As measured, C16H6S6 (C2/c) has a = 33.689, b = 3.883, c = 11.105 Å (160 K, X-ray diffraction, on the paper's own axes). With r²SCAN+D3(BJ), we obtain for C16H6S6 (space group C2/c, No. 15) (at 2 GPa) a lattice constant a of 33.02 Å, a lattice constant b of 3.667 Å, a lattice constant c of 10.70 Å, a density of 2.042 g/cm³, a mean distance to the nearest neighbour of 1.329 Å and a shortest distance from H to its first shell of neighbours of 1.076 Å.
Calculations on Co3IrTi2 (space group R-3m, No. 166) with r²SCAN yield a lattice constant a of 4.690 Å, a lattice constant c of 12.14 Å, a density of 10.02 g/cm³ and a mean distance to the nearest neighbour of 2.500 Å.
In experiments on unstrained PtFe (tetragonal, P4/mmm), a = 2.72, c = 3.72 Å (primitive tetragonal cell, X-ray powder diffraction). In experiments on unstrained PtFe (tetraferroplatinum, tetragonal, P4/mmm), the density is 15.16 g/cm³. Calculations on L10 PtFe (space group P4/mmm) (-0.8% biaxial strain in the (001) plane) with GGA-PBEsol (remark: not the ground state) yield a lattice constant a of 2.681 Å, a lattice constant c of 3.678 Å, a density of 15.76 g/cm³, a mean distance to the nearest neighbour of 2.641 Å, a shortest distance from Fe to its first shell of neighbours of 2.641 Å and a longest distance from Fe to its first shell of neighbours of 2.681 Å.
Calculations on C6Ge6Si3Sn (space group Pm, No. 6) with HSE06 yield a lattice constant a of 5.843 Å, a lattice constant b of 6.830 Å, a lattice constant c of 5.920 Å, a density of 5.274 g/cm³, a mean distance to the nearest neighbour of 2.004 Å and a β of the conventional cell of 108.7 °.
Calculations on Al3As3In2Sb2 (space group Imm2, No. 44) (+1.5% biaxial strain in the (001) plane) with HSE06 yield a lattice constant a of 4.325 Å, a lattice constant b of 4.326 Å, a lattice constant c of 29.74 Å, a density of 4.649 g/cm³, a mean distance to the nearest neighbour of 2.589 Å and a shortest distance from In to its first shell of neighbours of 2.654 Å.
Experiment gives unstrained InSe (rhombohedral, R3m) a density of 5.53 g/cm³. With r²SCAN, we obtain for indium monoselenide (space group I4/mmm, No. 139) (-1% biaxial strain in the (110) plane) a lattice constant a of 4.164 Å, a lattice constant c of 11.39 Å, a density of 6.515 g/cm³, a mean distance to the nearest neighbour of 2.634 Å, a shortest distance from In to its first shell of neighbours of 2.634 Å and a longest distance from In to its first shell of neighbours of 2.979 Å.
With GGA-PBEsol, we obtain for CoNi4Pt5 (space group P4/mmm, No. 123) a lattice constant a of 2.673 Å, a lattice constant c of 17.97 Å, a density of 16.41 g/cm³, a mean distance to the nearest neighbour of 2.604 Å, a shortest distance from Pt to its first shell of neighbours of 2.601 Å and a longest distance from Pt to its first shell of neighbours of 2.673 Å.
Calculations on Co2MoPt (space group I4/mmm, No. 139) (at 5 GPa) with GGA-PBEsol yield a lattice constant a of 4.222 Å, a lattice constant c of 5.581 Å, a density of 13.65 g/cm³ and a mean distance to the nearest neighbour of 2.531 Å.
With r²SCAN+rVV10, we obtain for CdO2Sn (space group Pmn21, No. 31) (+0.75% uniaxial strain along [010]) a lattice constant a of 3.263 Å, a lattice constant b of 11.38 Å, a lattice constant c of 3.347 Å, a density of 7.032 g/cm³, a mean distance to the nearest neighbour of 2.246 Å and a shortest distance from Sn to its first shell of neighbours of 2.161 Å.
Calculations on Ag2Al5Cu3 (space group Cm, No. 8) (-0.8% biaxial strain in the (100) plane) with r²SCAN yield a lattice constant a of 12.44 Å, a lattice constant b of 4.109 Å, a lattice constant c of 7.162 Å, a density of 5.982 g/cm³, a mean distance to the nearest neighbour of 2.489 Å and a shortest distance from Al to its first shell of neighbours of 2.394 Å.
Measurements on unstrained As2Cd2Sr (P-3m1) find a = 4.46, c = 7.42 Å. With r²SCAN, we obtain for As2Cd2Sr (space group P-3m1, No. 164) (-0.8% uniaxial strain along [0001]) a lattice constant a of 4.488 Å, a lattice constant c of 7.391 Å, a density of 5.955 g/cm³, a mean distance to the nearest neighbour of 2.822 Å, a shortest distance from Sr to its first shell of neighbours of 3.183 Å and a longest distance from Sr to its first shell of neighbours of 3.183 Å.
In experiments on Cu2ZnGeS4 (Pmn21), a = 7.509, b = 6.479, c = 6.192 Å (powder, on the paper's own axes). In experiments on unstrained Cu2ZnGeS4 (orthorhombic, Pmn21), the density is 4.35 g/cm³. With r²SCAN, we obtain for wurtzite-stannite copper zinc germanium sulfide (+1.6% uniaxial strain along [010]) a lattice constant a of 7.369 Å, a lattice constant b of 6.583 Å, a lattice constant c of 6.151 Å, a density of 4.378 g/cm³, a mean distance to the nearest neighbour of 2.268 Å and a shortest distance from Cu to its first shell of neighbours of 2.279 Å.
With HSE06+D3, we obtain for C10H10Cl2CdN6O2 (space group P-1) (+2.4% biaxial strain in the (001) plane) a lattice constant a of 3.838 Å, a lattice constant b of 6.640 Å, a lattice constant c of 14.05 Å, a density of 2.040 g/cm³, a mean distance to the nearest neighbour of 1.277 Å and a shortest distance from H to its first shell of neighbours of 1.008 Å.
Calculations on GePd2Si3Ti4 (space group Amm2, No. 38) with r²SCAN yield a lattice constant a of 3.780 Å, a lattice constant b of 8.910 Å, a lattice constant c of 8.885 Å, a density of 6.229 g/cm³ and a mean distance to the nearest neighbour of 2.456 Å.
When C4H10O (P1) is measured, a = 5.101, b = 5.531, c = 9.032 Å (110 K, powder X-ray diffraction, on the paper's own axes). Calculations on C4H10O (space group P1) (at 6 GPa) with rVV10 yield a lattice constant a of 4.683 Å, a lattice constant b of 4.984 Å, a lattice constant c of 8.097 Å, a density of 1.381 g/cm³, a mean distance to the nearest neighbour of 1.083 Å and a shortest distance from C to its first shell of neighbours of 1.091 Å.
With r²SCAN, we obtain for CdGaSSb (space group R3m, No. 160) a lattice constant a of 4.261 Å, a lattice constant c of 20.75 Å, a density of 5.129 g/cm³, a mean distance to the nearest neighbour of 2.477 Å, a shortest distance from Sb to its first shell of neighbours of 2.617 Å and a longest distance from Sb to its first shell of neighbours of 2.789 Å.
Calculations on AgAu3In3Sb2 (space group C2221, No. 20) with r²SCAN yield a lattice constant a of 6.669 Å, a lattice constant b of 19.65 Å, a lattice constant c of 6.599 Å, a density of 9.882 g/cm³ and a mean distance to the nearest neighbour of 2.809 Å.
As measured, ZnV2O6 (monoclinic ambient phase, C2/m) has a = 9.265, b = 3.524, c = 6.589 Å (300 K, powder XRD, on the paper's own axes). As measured, unstrained ZnV2O6 (C2) has a density of 4.38 g/cm³ (single crystal, X-ray density). Calculations on brannerite-type zinc metavanadate (space group C2/m, No. 12) (+1% uniaxial strain along [001]) with r²SCAN yield a lattice constant a of 9.263 Å, a lattice constant b of 3.481 Å, a lattice constant c of 6.638 Å, a density of 4.398 g/cm³, a mean distance to the nearest neighbour of 1.746 Å and a shortest distance from O to its first shell of neighbours of 1.672 Å.
Experiment gives AgInSe2 (chalcopyrite, I-42d) a density of 5.81 g/cm³ (X-ray). With GGA-PBEsol, we obtain for silver indium selenide (space group P3m1, No. 156) a lattice constant a of 4.289 Å, a lattice constant c of 6.926 Å, a density of 5.729 g/cm³ and a mean distance to the nearest neighbour of 2.579 Å.
Calculations on CoNi2Ta (space group Amm2, No. 38) with r²SCAN yield a lattice constant a of 4.149 Å, a lattice constant b of 5.185 Å, a lattice constant c of 8.815 Å, a density of 12.51 g/cm³, a mean distance to the nearest neighbour of 2.481 Å and a shortest distance from Ni to its first shell of neighbours of 2.460 Å.
Calculations on AuPdS4V2 (space group P312, No. 149) (+0.5% uniaxial strain along [0001]) with r²SCAN yield a lattice constant a of 5.477 Å, a lattice constant c of 15.13 Å, a density of 6.763 g/cm³, a mean distance to the nearest neighbour of 2.324 Å, a shortest distance from V to its first shell of neighbours of 2.328 Å and a longest distance from V to its first shell of neighbours of 2.342 Å.
With GGA-PBEsol, we obtain for As3GaIn2 (space group C2/m, No. 12) (at 2 GPa) a lattice constant a of 5.627 Å, a lattice constant b of 5.493 Å, a lattice constant c of 16.38 Å, a density of 6.874 g/cm³, a mean distance to the nearest neighbour of 2.642 Å and a shortest distance from In to its first shell of neighbours of 2.738 Å.
With r²SCAN, we obtain for As3Pd4SbSr2 (space group P-4m2, No. 115) a lattice constant a of 4.476 Å, a lattice constant c of 10.40 Å, a density of 7.551 g/cm³ and a mean distance to the nearest neighbour of 2.713 Å.
As measured, PtSSb (P213) has a = 6.174 Å (ullmannite-type cubic, 300 K, powder X-ray diffraction). Calculations on PtSSb (space group P213, No. 198) with r²SCAN yield a lattice constant a of 6.245 Å, a density of 9.514 g/cm³ and a mean distance to the nearest neighbour of 2.543 Å.
Calculations on IrNb5 (space group Cmmm, No. 65) (at 12 GPa) with r²SCAN yield a lattice constant a of 4.495 Å, a lattice constant b of 9.628 Å, a lattice constant c of 4.523 Å, a density of 11.14 g/cm³, a mean distance to the nearest neighbour of 2.752 Å and a shortest distance from Nb to its first shell of neighbours of 2.749 Å.
Calculations on AgAs2La2O (space group C2/m, No. 12) (+1.6% uniaxial strain along [001]) with HSE06 yield a lattice constant a of 15.51 Å, a lattice constant b of 4.363 Å, a lattice constant c of 11.21 Å, a density of 6.778 g/cm³, a mean distance to the nearest neighbour of 2.489 Å and a shortest distance from La to its first shell of neighbours of 2.376 Å.
Calculations on Ba2BiO6Ta (space group Pmm2, No. 25) (-3% uniaxial strain along [010]) with GGA-PBEsol yield a lattice constant a of 4.027 Å, a lattice constant b of 7.722 Å, a lattice constant c of 5.554 Å, a density of 7.312 g/cm³, a mean distance to the nearest neighbour of 2.128 Å and a shortest distance from Bi to its first shell of neighbours of 2.217 Å.
Calculations on Al3Ga5SSe7 (space group P3m1, No. 156) (at 2 GPa) with HSE06+D3 yield a lattice constant a of 3.688 Å, a lattice constant c of 31.37 Å, a density of 4.559 g/cm³, a mean distance to the nearest neighbour of 2.418 Å, a shortest distance from Se to its first shell of neighbours of 2.416 Å and a longest distance from Se to its first shell of neighbours of 2.436 Å.
With HSE06, we obtain for Ga2N4ScY (space group Pmm2, No. 25) a lattice constant a of 3.393 Å, a lattice constant b of 6.813 Å, a lattice constant c of 4.742 Å, a density of 4.989 g/cm³ and a mean distance to the nearest neighbour of 2.036 Å.
Calculations on BiCsSr (space group P4/nmm, No. 129) (at 2 GPa) with HSE06 yield a lattice constant a of 5.583 Å, a lattice constant c of 8.754 Å, a density of 5.227 g/cm³, a mean distance to the nearest neighbour of 3.461 Å, a shortest distance from Bi to its first shell of neighbours of 3.328 Å and a longest distance from Bi to its first shell of neighbours of 3.328 Å.
Calculations on In3Ga4PAs6 (space group R3m) with r²SCAN yield a lattice constant a of 4.118 Å, a lattice constant c of 70.97 Å, a density of 5.276 g/cm³ and a mean distance to the nearest neighbour of 2.484 Å.
With GGA-PBEsol, we obtain for Ba2EuSb2 (space group P-3m1, No. 164) a lattice constant a of 5.640 Å, a lattice constant c of 7.231 Å, a density of 5.587 g/cm³ and a mean distance to the nearest neighbour of 3.396 Å.